When Ga2Al3As4Bi (R3m) is calculated with PBE+D3(BJ), the cell volume per atom is 24.7 Å³ per atom.
In the lab, unstrained InSb (F-43m) shows a volume of 34.12 Å³/atom (diffraction). When InSb (indium antimonide) (Immm) (-1.5% (100) biaxial strain) is calculated with PBEsol, the cell volume per atom is 26.0 Å³ per atom.